First-principles data

| Formula | Space group | Case | experimental value | Theory | Remark | Result |
|---|---|---|---|---|---|---|
| orthorhombic Y$_{2}$Ir$_{2}$Cu | #71 | -1.5% uniaxial deformation along [010] | - | HSE06 | - | density of states within about 0.2 eV of the Fermi level 0.446 states/eV per atom; energy relative to the unstrained cell 1.581 meV/atom; uniaxial stress, positive in tension -1.643 GPa |
| tetragonal AgGa$_{3}$ | #123 | - | - | rSCAN | - | density of states within about 0.2 eV of the Fermi level 0.360 states/eV per atom; mean Fermi velocity 13.48 10⁵ m/s |
| tetragonal Mg$_{2}$RhAu$_{4}$ | #139 | - | - | PBEsol | - | density of states within about 0.2 eV of the Fermi level 0.343 states/eV per atom; shear modulus (Hill average) 54.34 GPa; Young's modulus (Hill average) 142.5 GPa; elastic constant C11 245.4 GPa; elastic constant C12 66.53 GPa; elastic constant C13 93.10 GPa |
| rhombohedral Ti$_{2}$ZnAl$_{3}$ | #166 | - | - | r2SCAN | doubtful: a missing or small moment may come from starting with too little spin, or none | density of states within about 0.2 eV of the Fermi level 0.575 states/eV per atom |
| Pd | - | (111) in-plane biaxial strain of +1.5%, no out-of-plane cell relaxation | unstrained Pd (Fm-3m): plasma energy = 5.46 eV (Drude fit by eye to infrared optical constants), plasma energy = 6.5 eV (crystalline, Drude range up to 0.16 eV, damping 0.16 eV, optical) | TPSS | - | density of states within about 0.2 eV of the Fermi level 2.285 states/eV per atom; mean Fermi velocity 2.811 10⁵ m/s; Drude plasma energy (mean over directions) 7.075 eV; Drude plasma energy (in the basal plane) 6.982 eV; Drude plasma energy (along c) 7.257 eV; resistivity times mean free path, ρλ (mean over directions) 4.379 10⁻¹⁶ Ω m² |
| Pt6Zn2N | Fm-3m | - | - | PBEsol | - | density of states within about 0.2 eV of the Fermi level 0.576 states/eV per atom; elastic constant C11 280.6 GPa; elastic constant C12 210.9 GPa; elastic constant C44 -8.04 GPa |
| hexagonal Ta$_{4}$SnC$_{2}$As | #187 | - | - | rev-vdW-DF2 | - | density of states within about 0.2 eV of the Fermi level 0.414 states/eV per atom |
| hexagonal Ru$_{7}$Rh | #187 | - | - | WC | - | density of states within about 0.2 eV of the Fermi level 0.818 states/eV per atom |